Computed values

r2SCAN predicts that the (21-3) surface of Sc2Hf3Ge4 (space group P21/c) has a vacuum work function of 3.76 eV.

r2SCAN gives BaInGeH (space group P3m1) a density of 5.65 g/cm3, an energy above the convex hull of competing phases of -31 meV atom⁻¹ and a cohesive energy of 3.24 eV atom⁻¹.

DD-r2SCANH with spin-orbit coupling gives ilmenite-type BiNaO3 a theoretical band-gap energy of 3.59 eV. In experiments on BiNaO3 (R-3), the band gap is 2.62 eV.

HSE06 predicts that monoclinic Ga2Se3 has a largest eigenvalue of the κ_l tensor at room temperature (HSE06 + BTE) of 6.31 W/(m K).

r2SCAN predicts that CuLi2O2 (space group Immm, #71) has a largest local moment of 0.64 μB, a μ_0M of 0.00 T and a ferromagnetic stabilization energy relative to the lowest competing magnetic order of -4 meV per magnetic atom. In the lab, CuLi2O2 (Immm) shows an ordered moment of 0.963 μB (orthorhombic Immm, single crystal, for Cu, 2 K, single-crystal neutron diffraction) and a saturation moment per atom of 0.198 μB (single crystal, in a saturating field, 1.45 K, pulsed-field magnetization to 60 T).

HSE06 predicts that SnCdNa2S4 (space group I-4, #82) has a 300 K lattice thermal conductivity (LTC) along a from the Peierls–Boltzmann equation using HSE06 of 2.36 W/(m K), a lattice thermal conductivity along the b axis at room temperature from the Boltzmann transport equation with HSE06 of 2.36 W/(m K), a c-axis lattice thermal conductivity at room temperature from the Boltzmann transport equation with HSE06 of 2.53 W/(m K), a Λ_50 at room temperature (phonon BTE, HSE06) of 35.7 nm, an isotopically pure mean κ_L at room temperature (HSE06, BTE) of 2.43 W/(m K) and a τ_4ph⁻¹/τ_tot⁻¹ for heat-carrying phonons at room temperature (HSE06, Boltzmann equation) of 15.5 %.

r2SCAN predicts that λ-Fe2Mo has a V/N of 13.0 A^3/atom.

r2SCAN gives CuNa2O2 (space group Immm, #71) a density of 3.64 g/cm3, an energy above the convex hull of competing phases of 25 meV atom⁻¹ and a cohesive energy of 3.57 eV atom⁻¹.

phonons at Γ and the response to a field (r2SCAN) gives InBa2O3F (space group P4/nmm, #129) a DC dielectric constant specified in the AMSET settings of 20.2 and an effective phonon energy for polar optical scattering of 43 meV.

r2SCAN predicts that the (210) surface of ZrRh3B (space group Pm-3m) has a vacuum work function of 4.03 eV.

r2SCANh predicts that Sn2MgO5 (space group Cmcm, #63) has a formation enthalpy of -2.09 eV atom⁻¹.

r2SCAN predicts that the (21-30) Al3IrSc3Si2 surface (space group P-62m, #189) has a specific surface energy of 1.63 J/m2.

r2SCAN gives Bi8La10O27 (space group P1, #1) a theoretical minimum vertical gap between the valence and conduction bands of 1.64 eV.

r2SCAN's bands fitted to HSE06's (with spin-orbit coupling) predicts that AlHg2CuTe4 (space group I-4, #82) (temperature: 600, bands: hse06, carriers: electrons, doping: 19) has a band gap used in the calculation (HSE06 with spin-orbit coupling) of 0.80 eV.

PBEsol gives the (111) TaHfN surface (space group P4/nmm, #129) a vacuum work function of 3.20 eV.

HSE06 predicts that WCaSr2O6 (space group P2_1/c, #14) has a theoretical band-gap energy of 4.65 eV. In the lab, it shows an optical gap of 3.6 eV (at room temperature, from the onset of optical absorption).